Relaxed structures from a DFT study of W on Pb's site in PbZrO3 (Pbam)

They can include metastable forms and reference structures, such as a clean host or a free molecule. Learned potentials proposed many of the starting structures, and made any amorphous part.

A periodic cell (O48Pb15WZr16, charge +3, atomic moments summing to 0.9 μB), relaxed in r2SCAN with forces of up to 0.15 eV/Å left:
80
Lattice="-5.9157 0 8.2202 5.9157 0 8.2202 0 11.8259 0" pbc="T T T"
O 0.438 2.534 1.401
O -0.062 8.938 1.611
O -0.033 0.067 1.724
O -0.067 5.767 2.099
Zr -1.377 7.349 2.068
O 1.295 10.159 4.045
O -1.192 1.784 4.074
O 1.528 4.086 4.053
Pb 1.784 7.27 4.1
O -1.654 7.755 4.095
Pb -1.76 4.412 4.226
Pb 1.205 1.514 4.324
Pb -1.296 10.281 4.372
O -3.046 5.971 5.797
O 2.862 6.018 5.807
O -2.848 11.741 5.819
O -0.013 11.824 5.882
O 2.845 0.102 5.973
O -0.079 5.847 5.995
Zr 4.278 1.475 6.083
Zr 1.438 4.453 6.139
Zr -4.395 10.381 6.137
Zr -1.561 1.439 6.17
O -2.637 3.191 6.245
O 3.224 3.188 6.246
Zr -4.476 4.336 6.239
Zr -1.45 7.352 6.178
Zr 1.515 10.337 6.158
O 0.285 2.735 6.293
O -0.221 9.041 6.264
O 2.88 8.837 6.47
O -3.091 8.862 6.494
W -5.399 1.071 8.217
O -1.239 1.237 8.217
O 4.467 1.4 8.216
Pb 1.191 1.461 8.215
Pb -1.665 4.388 8.219
Pb 4.202 4.385 8.216
O 1.774 4.696 8.216
O -3.993 4.79 8.217
O -1.705 7.041 8.218
O 4.124 7.031 8.216
Pb -4.231 7.419 8.218
Pb 1.81 7.381 8.23
Pb 4.41 10.074 8.22
Pb -1.271 10.294 8.219
O 1.211 10.637 8.217
O -4.191 11.476 8.217
O -3.089 8.864 9.942
O 2.884 8.844 9.96
O 0.289 2.733 10.14
O -2.636 3.193 10.185
O 3.228 3.192 10.187
Zr -4.475 4.336 10.199
O -0.217 9.038 10.169
Zr -1.563 1.442 10.264
Zr 1.44 4.453 10.295
Zr -1.449 7.351 10.259
Zr 1.515 10.34 10.278
Zr -4.394 10.382 10.297
Zr 4.279 1.477 10.351
O -0.081 5.845 10.436
O 2.842 0.108 10.457
O -3.047 5.971 10.64
O 2.853 6.031 10.613
O -2.849 11.744 10.618
O -0.014 11.824 10.551
Pb 1.203 1.516 12.111
Pb -1.296 10.281 12.063
Pb -1.763 4.423 12.221
Pb 1.783 7.268 12.34
O -1.653 7.758 12.339
O -1.192 1.783 12.359
O 1.532 4.092 12.381
O 1.296 10.16 12.389
O -0.067 5.766 14.333
Zr -1.378 7.351 14.368
O -0.032 0.067 14.71
O -0.062 8.937 14.823
O 0.434 2.535 15.03

A periodic cell (O48Pb15WZr16, charge +4), relaxed in r2SCAN with forces of up to 0.14 eV/Å left:
80
Lattice="-5.9157 0 8.2202 5.9157 0 8.2202 0 11.8259 0" pbc="T T T"
O -0.12 8.951 1.856
O 0.336 2.587 1.996
Zr -1.441 7.34 2.022
Zr 1.383 10.235 2.091
O -0.094 5.753 2.313
O -0.03 0.087 2.544
W 0.9 1.489 3.657
O -1.136 1.88 4.032
Pb -1.724 4.544 4.023
O -1.654 7.748 4.093
O 1.353 9.969 4.123
O 1.452 3.213 4.161
Pb 1.722 7.316 4.183
Pb -1.294 10.146 4.209
O 0.679 0.609 5.266
O 2.962 5.803 5.703
O -2.915 5.88 5.813
O 0.064 5.912 5.868
O -2.619 11.649 5.973
Zr 4.391 1.491 6.129
Zr -1.495 1.583 6.146
Zr 1.638 10.348 6.107
Zr 1.459 4.363 6.207
Zr -1.377 7.356 6.165
Zr -4.282 10.428 6.182
O 3.278 11.576 6.171
O -2.889 2.949 6.31
O -3.178 8.669 6.321
O -0.287 9.167 6.252
O 2.755 8.715 6.428
O 3.048 2.974 6.521
O -0.009 2.99 6.66
Pb 4.618 10.362 8.034
Pb -4.7 1.492 8.066
Pb 4.195 4.385 8.15
Pb -4.151 7.502 8.145
O 1.113 10.708 8.118
O -1.279 1.087 8.199
O 4.759 1.178 8.233
Pb 1.241 1.526 8.229
Pb -1.638 4.417 8.17
O -4.245 4.718 8.235
O 1.736 4.783 8.19
O 4.145 7.006 8.204
O -1.773 7.062 8.207
Pb 1.733 7.477 8.283
Pb -1.25 10.342 8.259
O -4.58 10.712 8.265
O 0.197 2.759 10.034
O 3.154 3.142 10.04
O -2.651 3.23 10.04
O -3.082 8.837 10.032
O 2.832 8.801 9.975
O -0.084 8.855 10.028
Zr 4.243 1.45 10.186
Zr -4.431 4.418 10.19
Zr 1.471 10.346 10.238
O 2.804 0.085 10.32
Zr -1.478 1.557 10.285
Zr 1.429 4.481 10.266
Zr -1.462 7.418 10.284
O -0.189 5.755 10.418
O -0.236 11.675 10.495
O 2.885 5.96 10.629
O -3.086 5.877 10.785
O -3.51 0.723 11.117
Pb -1.537 4.547 12.206
Pb 1.193 1.55 12.349
O -1.173 1.8 12.335
O 1.506 4.071 12.304
O -1.629 7.748 12.333
O 1.37 10.09 12.321
Pb 1.773 7.456 12.423
Pb -1.107 10.29 12.435
O 0.21 0.128 14.183
O 0.027 5.956 14.183
Zr 1.425 4.463 14.348
Zr -1.429 7.364 14.367
O 0.109 2.896 14.632
O -0.197 9.05 14.563

A periodic cell (O48Pb15WZr16, charge +2, atomic moments summing to 1.8 μB), relaxed in r2SCAN with forces of up to 0.31 eV/Å left:
80
Lattice="-5.9157 0 8.2202 5.9157 0 8.2202 0 11.8259 0" pbc="T T T"
O -0.261 9.126 1.925
Zr -1.4 7.392 2.042
Zr 1.476 4.429 2.059
O 0.147 2.814 2.2
O 0.042 5.921 2.264
O 0.217 0.311 2.717
O -1.513 1.776 4.107
W 0.498 1.904 4.107
O 1.632 3.568 4.106
Pb -1.808 4.556 4.102
Pb 1.755 7.436 4.109
O -1.651 7.722 4.109
O 1.367 9.96 4.107
Pb -1.119 10.304 4.099
O 0.223 0.316 5.504
O 2.957 5.825 5.678
O -2.926 5.876 5.83
O 0.047 5.927 5.948
O 0.139 2.821 6.01
Zr 4.384 1.484 6.147
Zr 1.548 10.427 6.117
Zr -1.577 1.442 6.224
Zr 1.475 4.43 6.152
Zr -1.399 7.392 6.173
Zr -4.393 10.333 6.172
O -2.881 11.733 6.165
O 3.121 11.708 6.151
O -0.258 9.124 6.3
O -3.175 8.682 6.403
O 2.718 8.726 6.393
O -2.827 3.016 6.466
O 3.138 3.057 6.511
Pb -4.647 1.44 8.113
Pb 4.629 10.296 8.145
O -1.085 1.166 8.194
O 4.825 1.159 8.24
Pb -1.764 4.381 8.194
Pb 4.154 4.378 8.227
O 1.723 4.751 8.182
O -1.788 7.052 8.234
O 4.132 7.058 8.203
Pb -4.173 7.469 8.215
Pb 1.74 7.473 8.223
O 1.13 10.719 8.18
Pb 1.274 1.443 8.303
O -4.187 4.754 8.251
Pb -1.282 10.297 8.291
O -4.788 10.707 8.253
O -2.762 3.07 9.932
O 3.103 3.029 9.971
O -3.194 8.729 10.043
O 2.746 8.691 10.029
O -0.187 8.975 10.047
O 0.205 2.803 10.077
Zr 4.34 1.444 10.208
Zr -1.532 1.481 10.283
Zr 1.42 4.449 10.27
Zr -1.451 7.386 10.297
Zr 1.52 10.333 10.263
Zr -4.366 10.428 10.316
O -2.803 11.716 10.279
O 3.024 11.743 10.279
O -0.065 5.863 10.48
O 0.072 0.023 10.607
O 2.98 5.886 10.608
O -2.967 5.83 10.76
Pb 1.153 1.491 12.314
O -1.313 1.777 12.327
O 1.612 4.089 12.327
Pb -1.596 4.525 12.317
Pb 1.82 7.415 12.333
O -1.654 7.785 12.327
O 1.373 10.005 12.328
Pb -1.148 10.406 12.335
O 0.082 0.034 14.056
O -0.051 5.879 14.176
Zr 1.418 4.45 14.38
Zr -1.451 7.385 14.358
O 0.186 2.82 14.595
O -0.198 8.988 14.597

A periodic cell (O48Pb15WZr16), relaxed in r2SCAN with forces of up to 0.47 eV/Å left:
80
Lattice="-5.9157 0 8.2202 5.9157 0 8.2202 0 11.8259 0" pbc="T T T"
O 0.334 2.798 1.829
O -0.218 9.105 1.898
Zr -1.416 7.452 2.046
O -0.105 5.824 2.28
O 0.219 0.307 2.704
W 0.313 2.168 3.799
O 1.557 3.772 3.999
Pb -1.585 4.478 3.991
Pb 1.796 7.467 4.145
O -1.721 7.693 4.108
O 1.35 10.008 4.134
Pb -1.164 10.581 4.075
O -1.575 1.341 4.185
O 2.846 5.855 5.735
O 0.222 2.591 5.817
O -0.138 5.704 5.898
O -3.202 6.144 5.982
O -0.224 11.549 6.044
Zr 1.468 4.375 6.107
Zr -1.406 7.344 6.134
O 2.979 11.795 6.112
Zr -1.577 1.444 6.243
Zr 4.367 1.465 6.159
Zr -4.411 10.36 6.187
Zr 1.538 10.383 6.15
O -3.09 0.081 6.298
O -2.728 3.155 6.342
O 3.168 3.1 6.42
O 2.794 8.719 6.421
O -0.048 8.793 6.496
O -2.984 8.892 6.524
Pb -1.199 10.3 8.049
Pb -4.648 1.454 8.142
Pb 4.193 4.471 8.143
O 1.618 4.604 8.145
Pb -4.124 7.452 8.057
O 4.803 1.109 8.209
O -1.07 1.34 8.243
Pb -1.688 4.417 8.197
O -4.134 4.766 8.221
O -1.756 7.006 8.236
O 4.176 7.011 8.214
Pb 1.726 7.497 8.248
Pb 4.632 10.368 8.205
O 1.225 10.681 8.238
O -4.823 10.748 8.286
Pb 1.313 1.371 8.404
O -2.651 3.204 10.027
O 2.839 8.785 9.958
O 3.191 3.205 10.12
O -3.124 8.797 10.073
O -0.089 8.924 10.088
O 2.987 0.003 10.246
O 0.306 2.734 10.169
Zr -4.414 4.54 10.229
Zr -1.533 1.516 10.299
Zr 4.403 1.577 10.254
Zr 1.419 4.485 10.255
Zr -1.446 7.437 10.271
Zr -4.342 10.429 10.317
Zr 1.567 10.363 10.293
O -2.832 11.79 10.329
O -0.167 5.801 10.439
O 2.805 6.051 10.479
O 0.046 0.006 10.631
O -3.024 5.96 10.73
Pb 1.162 1.571 12.307
O -1.276 1.814 12.342
O 1.457 4.197 12.326
Pb -1.583 4.52 12.279
Pb 1.787 7.352 12.285
O -1.666 7.736 12.349
Pb -1.143 10.439 12.261
O 1.435 10.028 12.358
O -0.059 11.75 14.014
O -0.186 5.758 14.269
Zr 1.432 4.447 14.355
Zr -1.427 7.398 14.386
O 0.222 2.775 14.608
O -0.068 8.872 14.649

A periodic cell (O48Pb15WZr16, atomic moments summing to 1.8 μB), relaxed in r2SCAN:
80
Lattice="-5.9157 0 8.2202 5.9157 0 8.2202 0 11.8259 0" pbc="T T T"
O 0.303 2.785 1.823
O -0.221 9.095 1.884
Zr -1.423 7.443 2.056
O -0.092 5.834 2.302
O 0.165 0.327 2.662
W 0.395 2.249 3.867
O 1.683 3.775 4.047
Pb -1.548 4.478 4.023
Pb 1.807 7.479 4.099
O -1.726 7.704 4.11
O 1.31 10.04 4.134
Pb -1.14 10.601 4.066
O -1.535 1.439 4.153
O 2.84 5.903 5.763
O 0.298 2.584 5.903
O -0.14 5.699 5.892
O -3.225 6.163 6.012
O 2.946 0.009 6.113
Zr 4.374 1.466 6.147
Zr 1.493 4.399 6.136
Zr -1.406 7.342 6.129
O -0.254 11.538 6.069
O -3.094 0.094 6.235
Zr -1.579 1.437 6.222
Zr -4.41 10.366 6.172
Zr 1.539 10.388 6.155
O -2.709 3.164 6.341
O 3.215 3.132 6.436
O 2.823 8.764 6.434
O -0.039 8.784 6.508
O -2.979 8.905 6.515
Pb -4.133 7.435 8.035
Pb -1.219 10.287 8.03
O 4.776 1.109 8.21
O -1.101 1.337 8.237
Pb -4.638 1.47 8.194
Pb -1.684 4.418 8.211
Pb 4.233 4.455 8.163
O 1.623 4.601 8.161
O -4.147 4.748 8.236
O -1.756 7.014 8.23
O 4.18 7.031 8.221
Pb 4.659 10.279 8.163
O 1.207 10.707 8.24
Pb 1.273 1.417 8.276
Pb 1.742 7.48 8.255
O -4.809 10.733 8.276
O -2.649 3.203 10.034
O 2.835 8.802 9.957
O 0.313 2.717 10.145
O 3.209 3.164 10.111
O -3.132 8.797 10.114
O -0.09 8.908 10.064
Zr 4.354 1.488 10.191
Zr -4.422 4.523 10.235
O 2.95 0.021 10.266
Zr -1.532 1.506 10.296
Zr 1.433 4.471 10.267
Zr -1.448 7.415 10.264
Zr 1.527 10.349 10.281
Zr -4.349 10.432 10.308
O -2.852 11.798 10.333
O -0.167 5.783 10.408
O 2.794 6.058 10.451
O -3.034 5.961 10.725
O 0.012 11.812 10.669
Pb 1.167 1.565 12.281
O -1.269 1.855 12.341
O 1.415 4.179 12.331
Pb -1.608 4.481 12.275
Pb 1.791 7.345 12.281
O -1.637 7.717 12.345
Pb -1.167 10.43 12.257
O 1.404 10 12.351
O -0.084 11.736 14.011
O -0.184 5.746 14.307
Zr 1.441 4.433 14.358
Zr -1.435 7.374 14.38
O 0.23 2.769 14.647
O -0.063 8.861 14.665

A periodic cell (O48Pb15WZr16, charge -2, atomic moments summing to 1.8 μB), relaxed in r2SCAN with forces of up to 0.47 eV/Å left:
80
Lattice="-5.9157 0 8.2202 5.9157 0 8.2202 0 11.8259 0" pbc="T T T"
O -0.044 8.827 1.779
O 0.307 2.662 1.948
Zr 1.467 4.428 2.085
Zr -1.408 7.396 2.059
O -0.232 11.548 2.153
O -0.114 5.777 2.3
O -1.467 1.247 4.104
W 0.243 2.576 4.106
O 1.837 3.965 4.107
Pb -1.592 4.598 4.121
Pb 1.855 7.435 4.076
O -1.739 7.714 4.107
O 1.261 10.086 4.108
Pb -1.186 10.532 4.1
O 2.867 5.962 5.793
O -0.136 5.763 5.926
O -3.242 6.177 6.037
O 2.923 0.039 6.059
Zr 4.352 1.47 6.145
Zr 1.466 4.433 6.127
Zr 1.556 10.373 6.145
O -0.249 11.538 6.062
O -3.109 0.142 6.233
Zr -1.482 1.506 6.163
Zr -1.41 7.404 6.152
Zr -4.376 10.375 6.163
O 0.313 2.655 6.267
O -2.722 3.171 6.332
O 3.23 3.158 6.423
O -0.03 8.815 6.443
O 2.855 8.789 6.362
O -2.949 8.922 6.495
Pb -1.217 10.413 7.998
Pb -4.606 1.442 8.109
Pb -4.155 7.445 8.083
O 4.766 1.196 8.171
Pb 4.188 4.431 8.178
O 1.729 4.705 8.177
O -1.738 7.025 8.217
O 4.18 7.017 8.216
O -4.712 10.682 8.22
O 1.197 10.682 8.212
O -1.157 1.193 8.258
Pb 1.303 1.443 8.315
Pb -1.725 4.427 8.254
O -4.192 4.704 8.254
Pb 1.777 7.444 8.315
Pb 4.701 10.414 8.44
O 2.949 8.898 9.938
O -2.698 3.148 10.001
O 0.261 2.743 10.081
O 3.18 3.154 10.096
O -3.079 8.773 10.112
O -0.015 8.86 10.098
O 2.837 0.115 10.187
Zr -1.416 7.411 10.244
Zr -1.557 1.479 10.285
Zr 4.434 1.509 10.265
Zr 1.429 4.455 10.27
Zr -4.358 10.377 10.287
Zr 1.548 10.373 10.261
O -2.962 0.014 10.39
O -0.173 5.759 10.35
O 2.7 6.15 10.404
O -3.035 5.951 10.644
O -0.049 11.767 10.679
Pb 1.15 1.561 12.34
O -1.268 1.869 12.327
O 1.408 4.204 12.328
Pb -1.628 4.517 12.337
Pb 1.762 7.384 12.317
O -1.618 7.665 12.328
O 1.447 10.019 12.324
Pb -1.133 10.389 12.293
O -0.067 11.753 13.971
O -0.192 5.74 14.307
Zr 1.425 4.457 14.382
Zr -1.42 7.416 14.4
O 0.28 2.728 14.559
O 0.022 8.822 14.575

A periodic cell (O48Pb15WZr16, charge -4), relaxed in r2SCAN with forces of up to 0.39 eV/Å left:
80
Lattice="-5.9157 0 8.2202 5.9157 0 8.2202 0 11.8259 0" pbc="T T T"
O -0.099 8.888 1.773
O 0.393 2.572 1.911
Zr -1.472 1.566 2.077
O 0.053 5.976 2.098
Zr -1.409 7.395 2.056
O -0.226 11.561 2.118
Zr 1.406 4.426 2.156
O -1.339 1.141 4.105
W 0.247 2.623 4.104
O 1.983 3.874 4.106
Pb -1.48 4.486 4.121
Pb 1.882 7.467 4.089
O -1.73 7.717 4.106
O 1.244 10.13 4.107
Pb -1.2 10.563 4.103
O 2.929 5.91 5.755
O 2.917 0.032 6.093
Zr -1.473 1.561 6.134
Zr 1.403 4.426 6.055
O 0.036 5.964 6.134
O -3.249 6.193 6.07
O -0.244 11.549 6.097
O -3.074 0.114 6.15
Zr 4.346 1.463 6.16
Zr -1.414 7.397 6.152
Zr -4.364 10.366 6.177
Zr 1.538 10.371 6.151
O 0.403 2.562 6.302
O 2.803 8.754 6.257
O 3.217 3.141 6.444
O -2.846 3.071 6.497
O -2.96 8.932 6.457
O -0.087 8.874 6.451
Pb -1.233 10.427 7.953
Pb -4.585 1.48 8.119
Pb 4.141 4.417 8.124
Pb -4.203 7.327 8.101
O -1.168 1.215 8.249
O 4.755 1.215 8.18
O 1.735 4.737 8.157
O -1.801 7.076 8.228
O 4.12 7.067 8.203
O -4.702 10.671 8.21
O 1.21 10.663 8.222
Pb 1.31 1.47 8.308
Pb -1.778 4.406 8.314
O -4.191 4.743 8.272
Pb 1.725 7.309 8.31
Pb 4.687 10.452 8.488
O 3.056 3.054 9.944
O -2.725 3.12 9.97
O 2.923 8.89 9.987
O 0.193 2.805 10.053
O -0.083 8.918 10.142
Zr -1.431 7.398 10.242
O -3.128 8.742 10.194
Zr 1.56 10.365 10.247
O 2.884 0.073 10.26
Zr -1.565 1.472 10.273
Zr 1.434 4.433 10.268
O -0.115 5.819 10.259
Zr -4.375 10.376 10.281
O -2.966 0.007 10.36
O 2.705 6.149 10.367
O -2.971 5.9 10.679
O -0.017 11.82 10.691
O -1.291 1.87 12.326
O 1.381 4.259 12.327
Pb -1.637 4.491 12.349
Pb 1.801 7.346 12.305
O -1.582 7.661 12.327
O 1.392 10.023 12.323
Pb -1.076 10.298 12.283
Pb 1.106 1.477 12.352
O -0.038 11.805 13.952
Zr 1.433 4.444 14.384
O -0.151 5.785 14.394
Zr -1.431 7.41 14.404
O -0.036 8.873 14.533
O 0.224 2.779 14.576

A periodic cell (O48Pb15WZr16, charge -3, atomic moments summing to 0.9 μB), relaxed in r2SCAN with forces of up to 0.37 eV/Å left:
80
Lattice="-5.9157 0 8.2202 5.9157 0 8.2202 0 11.8259 0" pbc="T T T"
O -0.066 8.854 1.759
O 0.366 2.556 1.902
Zr 1.39 4.401 2.143
Zr -1.414 7.406 2.063
O -0.235 11.536 2.139
O -0.034 5.9 2.222
O -1.424 1.252 4.07
W 0.254 2.6 4.107
O 1.88 3.944 4.139
Pb -1.528 4.536 4.141
Pb 1.86 7.414 4.074
O -1.751 7.734 4.108
O 1.26 10.093 4.101
Pb -1.207 10.565 4.101
O 2.883 5.948 5.79
O -0.091 5.815 5.952
O 2.916 0.041 6.056
Zr 4.35 1.469 6.143
Zr -1.452 1.577 6.127
Zr 1.447 4.425 6.133
O -3.251 6.18 6.062
Zr 1.546 10.375 6.134
O -0.245 11.553 6.052
O -3.063 0.118 6.164
Zr -1.418 7.404 6.153
Zr -4.359 10.384 6.161
O 0.417 2.587 6.312
O 2.842 8.788 6.339
O -2.805 3.113 6.448
O 3.247 3.164 6.437
O -0.055 8.837 6.44
O -2.958 8.919 6.489
Pb -1.231 10.451 7.954
Pb -4.571 1.47 8.1
Pb -4.176 7.416 8.102
O -1.154 1.22 8.249
O 4.758 1.185 8.157
Pb 4.182 4.442 8.159
O 1.735 4.71 8.186
O -1.751 7.034 8.221
O 4.159 7.029 8.212
O -4.696 10.679 8.209
O 1.195 10.682 8.208
Pb 1.311 1.456 8.307
Pb -1.787 4.427 8.317
O -4.229 4.702 8.278
Pb 1.762 7.427 8.325
Pb 4.703 10.415 8.442
O 2.937 8.905 9.925
O -2.717 3.135 10.018
O 0.247 2.76 10.089
O 3.154 3.122 10.063
O -3.095 8.759 10.128
O -0.025 8.856 10.107
O 2.864 0.084 10.218
Zr 4.444 1.511 10.237
Zr -1.425 7.403 10.246
Zr -1.559 1.477 10.274
Zr 1.435 4.454 10.281
O -0.163 5.766 10.336
Zr -4.365 10.376 10.284
Zr 1.544 10.374 10.251
O -2.965 0.013 10.376
O 2.685 6.171 10.389
O -3.02 5.92 10.665
O -0.045 11.775 10.679
Pb 1.135 1.559 12.339
O -1.276 1.86 12.322
O 1.412 4.206 12.339
Pb -1.646 4.51 12.337
Pb 1.764 7.372 12.325
O -1.612 7.664 12.329
O 1.427 10.005 12.318
Pb -1.111 10.372 12.296
O -0.057 11.761 13.96
O -0.191 5.75 14.337
Zr 1.42 4.457 14.402
Zr -1.427 7.42 14.403
O 0.254 2.74 14.555
O 0.011 8.831 14.561

A periodic cell (O48Pb15WZr16, charge -1, atomic moments summing to 2.7 μB), relaxed in r2SCAN with forces of up to 0.13 eV/Å left:
80
Lattice="-5.9157 0 8.2202 5.9157 0 8.2202 0 11.8259 0" pbc="T T T"
O -0.036 8.811 1.748
O 0.325 2.639 2.023
Zr -1.415 7.385 2.062
O -0.255 11.534 2.123
O -0.131 5.759 2.283
O -1.335 1.284 4.105
W 0.339 2.552 4.106
O 1.827 3.953 4.106
Pb -1.573 4.595 4.112
Pb 1.857 7.465 4.092
O -1.725 7.716 4.106
O 1.247 10.098 4.106
Pb -1.166 10.535 4.105
O 2.85 5.974 5.79
O -0.139 5.755 5.934
O -3.236 6.167 6.033
O 2.917 0.054 6.062
Zr 4.353 1.482 6.14
O -0.262 11.532 6.092
O -3.12 0.158 6.185
Zr -1.54 1.465 6.209
O 0.325 2.639 6.191
Zr 1.489 4.476 6.16
Zr -1.416 7.389 6.151
Zr -4.398 10.367 6.158
Zr 1.555 10.386 6.151
O -2.704 3.167 6.295
O 2.857 8.799 6.345
O 3.248 3.183 6.41
O -0.033 8.809 6.466
O -2.951 8.93 6.494
Pb -1.196 10.339 8.019
Pb -4.152 7.465 8.092
O -1.172 1.244 8.241
O 4.747 1.247 8.19
Pb -4.629 1.447 8.153
Pb -1.691 4.436 8.242
Pb 4.223 4.439 8.191
O -4.204 4.671 8.246
O 1.716 4.672 8.184
O -1.743 7.018 8.217
O 4.172 7.015 8.215
O -4.699 10.693 8.212
O 1.213 10.691 8.22
Pb 1.284 1.445 8.275
Pb 1.77 7.465 8.332
Pb 4.721 10.34 8.417
O 2.959 8.921 9.941
O -2.676 3.176 10.014
O 0.005 8.832 10.049
O 0.273 2.73 10.077
O 3.206 3.16 10.137
O -3.066 8.792 10.103
O 2.807 0.148 10.242
Zr 4.376 1.466 10.222
Zr -1.419 7.403 10.249
Zr -1.56 1.487 10.292
Zr 1.432 4.449 10.28
Zr -4.425 4.473 10.272
O -0.191 5.736 10.332
Zr -4.359 10.387 10.281
Zr 1.521 10.368 10.272
O -2.983 0.041 10.378
O 2.689 6.157 10.401
O -3.061 5.97 10.641
O -0.075 11.757 10.672
Pb 1.145 1.568 12.334
O -1.276 1.883 12.326
O 1.384 4.2 12.326
Pb -1.627 4.485 12.336
Pb 1.77 7.356 12.321
O -1.601 7.663 12.326
O 1.418 10.001 12.326
Pb -1.172 10.425 12.312
O -0.083 11.752 13.979
O -0.2 5.729 14.32
Zr 1.431 4.452 14.371
Zr -1.422 7.407 14.4
O 0.282 2.722 14.567
O 0.018 8.819 14.611

A periodic cell (O48Pb15WZr16, charge +1, atomic moments summing to 0.9 μB), relaxed in r2SCAN with forces of up to 0.14 eV/Å left:
80
Lattice="-5.9157 0 8.2202 5.9157 0 8.2202 0 11.8259 0" pbc="T T T"
O -0.247 9.173 1.933
Zr 1.438 4.603 2.021
Zr -1.431 7.428 2.045
O 0.001 2.984 2.095
Zr 1.483 10.344 2.102
O 0.058 6.046 2.275
O 0.216 0.366 2.572
W 1.516 1.824 2.823
O 1.645 3.627 4.034
O -1.753 1.801 4.112
Pb -1.791 4.39 4.061
O -1.663 7.77 4.114
O 1.294 10.005 4.133
Pb 1.786 7.461 4.214
Pb -1.184 10.217 4.262
O 3.036 5.744 5.724
O -2.893 5.841 5.816
O 0.074 5.889 5.904
Zr 1.461 4.35 6.046
Zr -1.479 1.432 6.093
Zr 4.409 1.472 6.144
Zr 1.571 10.411 6.142
O -2.902 11.727 6.057
O -0.018 11.781 6.093
Zr -1.403 7.293 6.161
Zr -4.376 10.342 6.193
O 3.133 11.674 6.175
O 2.693 8.633 6.315
O -0.245 9.002 6.285
O -2.854 3.03 6.441
O -3.181 8.669 6.375
O 0.023 2.93 6.553
O 2.991 2.91 6.584
Pb -4.543 1.439 8.051
Pb 1.295 1.614 8.106
Pb -1.654 4.205 8.094
Pb -1.148 10.355 8.077
Pb 4.608 10.433 8.148
O 4.817 1.133 8.247
Pb 4.103 4.362 8.186
O -4.224 4.75 8.239
O 1.726 4.798 8.151
O -1.771 7.083 8.221
O 4.138 7.107 8.214
Pb -4.136 7.459 8.182
Pb 1.718 7.487 8.205
O 1.246 10.447 8.218
O -1.414 1.182 8.254
O -4.713 10.719 8.274
O 0.089 2.929 9.928
O 3.019 3 9.89
O 2.722 8.649 10.105
O -3.144 8.822 10.076
O -0.183 8.996 10.126
O -2.864 2.998 10.192
Zr 1.43 4.496 10.225
Zr -1.361 1.46 10.274
Zr 4.314 1.464 10.291
Zr -1.419 7.421 10.275
Zr 1.544 10.331 10.273
O 3.081 11.684 10.302
O -0.001 5.94 10.465
O 0.048 0.006 10.57
O 3.037 5.844 10.587
O -3.149 0.297 10.678
O -2.955 5.905 10.717
Pb -1.651 4.468 12.209
O 1.625 4.054 12.29
Pb 1.789 7.428 12.326
O -1.632 7.76 12.341
O 1.341 9.991 12.35
O -1.256 1.838 12.355
Pb -1.105 10.27 12.398
Pb 1.279 1.505 12.454
O 0.063 0.018 14.063
O 0.085 5.999 14.225
Zr 1.426 4.447 14.37
Zr -1.416 7.361 14.386
O 0.082 2.919 14.562
O -0.236 9.044 14.567

A periodic cell (O48Pb15WZr16, charge +1, atomic moments summing to 2.6 μB), relaxed in r2SCAN with forces of up to 0.18 eV/Å left:
80
Lattice="-5.9157 0 8.2202 5.9157 0 8.2202 0 11.8259 0" pbc="T T T"
Zr 1.428 4.61 2.011
Zr -1.432 7.439 2.041
O -0.277 9.185 1.957
O 0.013 3 2.065
Zr 1.505 10.364 2.093
O 0.061 6.056 2.272
O 0.207 0.318 2.531
W 1.516 1.812 2.889
O 1.661 3.652 4.039
Pb -1.78 4.405 4.044
O -1.745 1.792 4.118
O -1.659 7.765 4.114
O 1.278 9.991 4.129
Pb 1.77 7.457 4.222
Pb -1.158 10.223 4.201
O 3.024 5.772 5.716
O -2.88 5.822 5.816
O 0.082 5.9 5.898
O -0.037 11.759 6.05
Zr -1.469 1.437 6.093
Zr 4.372 1.465 6.14
Zr 1.456 4.35 6.06
Zr 1.565 10.405 6.139
O 3.136 11.663 6.107
Zr -1.397 7.301 6.161
Zr -4.373 10.326 6.185
O -2.952 11.793 6.182
O 2.691 8.633 6.312
O -0.218 8.981 6.307
O -3.157 8.68 6.382
O 0.02 2.937 6.541
O -2.885 2.988 6.502
O 3.03 2.959 6.546
Pb -4.597 1.408 7.87
Pb -1.684 4.208 8.11
Pb -1.158 10.364 8.062
O 4.763 1.14 8.235
Pb 1.217 1.605 8.19
Pb 4.104 4.346 8.203
O -4.212 4.795 8.236
O 1.729 4.797 8.16
O -1.768 7.075 8.224
O 4.138 7.121 8.212
Pb -4.132 7.486 8.196
Pb 1.712 7.478 8.193
Pb 4.623 10.435 8.164
O 1.244 10.475 8.215
O -1.297 1.167 8.265
O -4.739 10.642 8.271
O 3.022 3.007 9.909
O 0.091 2.927 9.963
O 2.703 8.64 10.115
O -3.153 8.797 10.075
O -2.898 2.97 10.15
Zr 1.424 4.49 10.237
O -0.202 9.02 10.152
Zr -1.406 1.441 10.295
Zr 4.337 1.47 10.297
Zr -1.419 7.417 10.272
Zr 1.548 10.349 10.267
O 3.1 11.676 10.301
O 0.019 5.96 10.474
O 0.079 0.032 10.567
O 3.039 5.847 10.601
O -3.105 0.21 10.67
O -2.939 5.888 10.717
Pb -1.684 4.474 12.24
O 1.633 4.056 12.301
Pb 1.798 7.428 12.292
O -1.638 7.778 12.337
Pb 1.26 1.511 12.406
O -1.215 1.831 12.357
O 1.354 10.027 12.352
Pb -1.114 10.222 12.359
O 0.132 0.098 14.167
O 0.059 5.974 14.211
Zr 1.431 4.46 14.368
Zr -1.419 7.364 14.384
O -0.237 9.053 14.532
O 0.124 2.887 14.593
